Compound  Symmetry  System  Functional  Remark  Result  lab value
BaMg2Bi2  P-3m1  -  PBEsol  -  a-axis lattice constant 4.852 Å; cell parameter along the c axis 8.163 Å  a = 4.86, c = 8.22 Å (diffraction)
Cs₂SnI₆  Fm-3m  -  r²SCAN  -  a-axis lattice constant 11.84 Å  a = 11.653 Å (powder, diffraction)
Al₃NP₂  C222  substitutional Si on the N site, 1 in 4  PBEsol  -  a-axis lattice constant 5.184 Å; b lattice parameter 15.71 Å; cell parameter along the c axis 5.152 Å; mean dopant–neighbour distance over the 4 closest atoms 2.430 Å; lattice volume change on a per-atom basis 6.327 %  -
beta-Sn₃N₄  -  -  PBE  -  a-axis lattice constant 8.941 Å; cell parameter along the c axis 3.470 Å; mass per unit volume 5.698 g cm⁻³; mean distance to the closest neighbouring atom 2.052 Å; smallest interatomic separation 2.049 Å  Sn3N4 (γ, spinel, Fd-3m): density 7.42 g/cm³
B2 AlIr  Pm-3m  -  r²SCAN  -  a-axis lattice constant 2.994 Å  a = 2.983 Å (CsCl type)
FeCoPd₂  Pmmm  -  PBE  -  a-axis lattice constant 2.682 Å; b lattice parameter 3.770 Å; cell parameter along the c axis 5.389 Å; mass per unit volume 9.985 g cm⁻³; mean distance to the closest neighbouring atom 2.671 Å; smallest interatomic separation 2.667 Å  -
Mg2Cd3Te5  Cm  In substituting for Mg (site 2 of 2), 1 in 6  r²SCAN  -  a-axis lattice constant 8.038 Å; b lattice parameter 4.639 Å; cell parameter along the c axis 19.09 Å; mean dopant–neighbour distance over the 4 closest atoms 2.969 Å; lattice volume change on a per-atom basis 1.618 %  -
CoNi₃Al₄  R-3m  -  PBEsol  -  a-axis lattice constant 4.033 Å; cell parameter along the c axis 19.80 Å  -
ordered Sc₀.₅Al₀.₅N  Cm  substitutional Sr on the Sc site (site 2 of 3), 16.7% Sr  PBE  -  a-axis lattice constant 17.91 Å; b lattice parameter 3.334 Å; cell parameter along the c axis 5.206 Å; mean dopant–neighbour distance over the 4 closest atoms 2.429 Å; lattice volume change on a per-atom basis 4.045 %  -
GeSi2  Cm  Mg substituting for Si (site 3 of 8), 12.5% Mg  PBE  -  a-axis lattice constant 21.08 Å; b lattice parameter 3.869 Å; cell parameter along the c axis 6.630 Å; mean dopant–neighbour distance over the 4 closest atoms 2.654 Å; lattice volume change on a per-atom basis 4.740 %  -
chalcopyrite AgAlTe₂  -  substitutional Hg on the Ag site, 25% Hg  r²SCAN  -  a-axis lattice constant 6.498 Å; cell parameter along the c axis 11.98 Å; mean dopant–neighbour distance over the 4 closest atoms 2.980 Å; lattice volume change on a per-atom basis 3.095 %  -
GeS₂  P4₂/nmc  -  PBE+D3(BJ)  -  a-axis lattice constant 3.486 Å; cell parameter along the c axis 10.85 Å; mass per unit volume 3.446 g cm⁻³; mean distance to the closest neighbouring atom 2.251 Å; average distance from Ge to its 4 nearest neighbors 2.251 Å  a = 3.469, c = 10.975 Å (powder, Rietveld refinement); GeS2 (phase not stated): density 2.9 g/cm³
In2AlN3  P3m1  O substituting for N (site 1 of 6), 1 in 18  PBE  -  a-axis lattice constant 3.428 Å; cell parameter along the c axis 16.89 Å; mean dopant–neighbour distance over the 4 closest atoms 2.187 Å; lattice volume change on a per-atom basis 0.900 %  -
TaPt₃S₂Se₆  Pm  substitutional P on the S site (next to 2 Pt and 1 Ta), 1 in 6  PBE+D3(BJ)  -  a-axis lattice constant 8.172 Å; b lattice parameter 3.624 Å; cell parameter along the c axis 8.192 Å; mean dopant–neighbour distance over the 3 closest atoms 2.436 Å; lattice volume change on a per-atom basis -1.473 %  -
TiSiN₂O  Cc  -  PBEsol  -  a-axis lattice constant 9.570 Å; b lattice parameter 5.816 Å; cell parameter along the c axis 5.095 Å; mass per unit volume 2.810 g cm⁻³; mean distance to the closest neighbouring atom 1.717 Å; lattice angle β of the conventional cell 90.14 degrees  -
HfO₂  P4₂/nmc  -  PBEsol  -  a-axis lattice constant 3.565 Å; cell parameter along the c axis 5.144 Å; mass per unit volume 10.69 g cm⁻³; mean distance to the closest neighbouring atom 2.067 Å; smallest interatomic separation 2.067 Å  HfO2 (phase not stated): density 10.2 g/cm³
t-ZrO₂  -  -  PBEsol  -  a-axis lattice constant 3.582 Å; cell parameter along the c axis 5.172 Å  a = 3.592, c = 5.179 Å (diffraction)
ordered Ge₀.₅Si₀.₅O₂  P-42₁m  -  PBE  -  a-axis lattice constant 4.342 Å; cell parameter along the c axis 5.593 Å; mass per unit volume 5.189 g cm⁻³; mean distance to the closest neighbouring atom 1.800 Å; smallest interatomic separation 1.784 Å  -
PbSi₅  C2/m  -  PBEsol  -  a-axis lattice constant 17.54 Å; b lattice parameter 3.991 Å; cell parameter along the c axis 8.003 Å; mass per unit volume 4.232 g cm⁻³; mean distance to the closest neighbouring atom 2.393 Å; lattice angle β of the conventional cell 103.2 degrees  -
Hf₈C₃N₅  P-1  -  r²SCAN  -  a-axis lattice constant 3.178 Å; b lattice parameter 6.334 Å; cell parameter along the c axis 10.03 Å  -
ZrFePdSi₂  I-4m2  substitutional Mo on the Zr site, 1 in 5  PBE  -  a-axis lattice constant 3.822 Å; cell parameter along the c axis 10.02 Å; mean dopant–neighbour distance over the 16 closest atoms 3.035 Å; lattice volume change on a per-atom basis -1.375 %  -
LiCuIn2Te4  I-4  under +2% of biaxial strain in the (001) plane  PBEsol  -  a-axis lattice constant 6.379 Å; cell parameter along the c axis 12.31 Å  -
ilmenite-type MnNiO₃  -  substitutional Mg on the Mn site, 25% Mg  PBE  not the ground state  a-axis lattice constant 4.972 Å; cell parameter along the c axis 13.49 Å; mean dopant–neighbour distance over the 6 closest atoms 2.068 Å; lattice volume change on a per-atom basis -0.750 %  -
face-centered cubic Ru  -  substitutional Ni, 1 in 27  PBE  -  a-axis lattice constant 3.800 Å; mean dopant–neighbour distance over the 12 closest atoms 2.695 Å; lattice volume change on a per-atom basis -0.639 %  -
SnSi2  P3m1  Al substituting for Si (site 1 of 8), 4.17% Al  PBEsol  -  a-axis lattice constant 4.104 Å; cell parameter along the c axis 20.25 Å; mean dopant–neighbour distance over the 4 closest atoms 2.555 Å; lattice volume change on a per-atom basis 0.423 %  -
zinc-blende GaAs  F-43m  -  PBEsol  -  a-axis lattice constant 5.660 Å; mass per unit volume 5.298 g cm⁻³; mean distance to the closest neighbouring atom 2.451 Å; average distance from Ga to its 4 nearest neighbors 2.451 Å  a = 5.66 Å (zincblende, 298 K), density 5.3 g/cm³ (cubic, single crystal)
RhCo  R-3m  -  PBE  -  a-axis lattice constant 2.647 Å; cell parameter along the c axis 12.75 Å; mass per unit volume 10.42 g cm⁻³; mean distance to the closest neighbouring atom 2.617 Å; smallest interatomic separation 2.617 Å  -
gaspéite (NiCO₃)  -  -  r²SCAN  -  a-axis lattice constant 4.597 Å; cell parameter along the c axis 14.61 Å  a = 4.598, c = 14.723 Å (calcite type, 299 K, X-ray diffraction)
In₂Bi  P-6m2  -  PBEsol  -  a-axis lattice constant 5.473 Å; cell parameter along the c axis 3.214 Å  -
TiV₃Al₂C₂  P3m1  substitutional Ga on the Al site (next to 6 Al and 6 V), 1 in 8  r²SCAN  -  a-axis lattice constant 2.921 Å; cell parameter along the c axis 13.27 Å; mean dopant–neighbour distance over the 12 closest atoms 2.821 Å; lattice volume change on a per-atom basis -0.065 %  -
S  P3₁21  substitutional Sb, 1 in 27  PBE  -  a-axis lattice constant 5.191 Å; cell parameter along the c axis 4.434 Å; mean dopant–neighbour distance over the 2 closest atoms 2.461 Å; lattice volume change on a per-atom basis 3.856 %  -
Si₄C₃Ge  Pmm2  substitutional Al on the Si site (next to 2 C), 1 in 16  r²SCAN  -  a-axis lattice constant 3.121 Å; b lattice parameter 6.751 Å; cell parameter along the c axis 4.686 Å; mean dopant–neighbour distance over the 2 closest atoms 2.010 Å; lattice volume change on a per-atom basis -0.034 %  -